Calculated properties

Task: estimate the GGA-PBE result for ferroelectric orthorhombic zirconium dioxide (-0.8% uniaxial strain along [001]).
Answer: cell parameter a 5.333 angstrom, cell parameter along the b axis 5.112 angstrom, lattice parameter c 5.089 angstrom, mass per unit volume 5.899 g cm⁻³, mean distance to the closest neighbouring atom 2.077 angstrom and shortest Zr nearest-neighbour distance 2.047 angstrom
In experiments on ZrO2 (Pca21), a = 5.26, b = 5.068, c = 5.077 Å (diffraction, on the paper's own axes). In experiments on unstrained ZrO2 (baddeleyite, P21/c), the density is 5.73 g/cm³ (single crystal, approximate, natural mineral).

Q: What does GGA-PBEsol give for Cr2FeRuN [P4/mmm] (+2% biaxial strain in the (110) plane)?
A: The cell parameter a is 3.780 angstrom, the lattice parameter c is 3.733 angstrom, the mass per unit volume is 8.566 g cm⁻³, the mean distance to the closest neighbouring atom is 2.028 angstrom, the shortest N nearest-neighbour distance is 1.866 angstrom and the maximum distance from N to its first-shell neighbors is 1.890 angstrom.

Q: What does GGA-PBEsol give for Zr3HfO8 [P-4m2] (+1% biaxial strain in the (001) plane)?
A: The cell parameter a is 3.614 angstrom, the lattice parameter c is 10.29 angstrom, the mass per unit volume is 7.170 g cm⁻³, the mean distance to the closest neighbouring atom is 2.081 angstrom, the shortest Zr nearest-neighbour distance is 2.084 angstrom and the maximum distance from Zr to its first-shell neighbors is 2.084 angstrom.

Task: estimate the GGA-PBE result for Co15In4Ge [P4/mmm, #123].
Answer: cell parameter a 3.779 angstrom and lattice parameter c 17.96 angstrom

Task: estimate the GGA-PBEsol result for YIn2Cu3O6 [C2/m, #12] (+1.2% uniaxial strain along [001]).
Answer: cell parameter a 5.847 angstrom, cell parameter along the b axis 10.10 angstrom, lattice parameter c 6.137 angstrom, mass per unit volume 5.900 g cm⁻³, mean distance to the closest neighbouring atom 1.921 angstrom and shortest In nearest-neighbour distance 2.194 angstrom

Task: estimate the GGA-PBEsol result for AgCuNiSn [F-43m].
Answer: cell parameter a 6.188 angstrom, mass per unit volume 9.779 g cm⁻³ and mean distance to the closest neighbouring atom 2.679 angstrom

Task: estimate the GGA-PBE result for PbCdF4 [P4/mmm, #123] (+1.5% uniaxial strain along [110]).
Answer: cell parameter a 4.049 angstrom, lattice parameter c 5.796 angstrom, mass per unit volume 6.914 g cm⁻³, mean distance to the closest neighbouring atom 2.450 angstrom, shortest Cd nearest-neighbour distance 2.429 angstrom and maximum distance from Cd to its first-shell neighbors 2.429 angstrom

Q: What does GGA-PBEsol give for an isolated sheet of vanadium(III) bromide?
A: The cell parameter a is 6.305 angstrom, the mean distance to the closest neighbouring atom is 2.509 angstrom, the thickness excluding van der Waals radii is 2.899 angstrom, the shortest V nearest-neighbour distance is 2.509 angstrom and the maximum distance from V to its first-shell neighbors is 2.509 angstrom.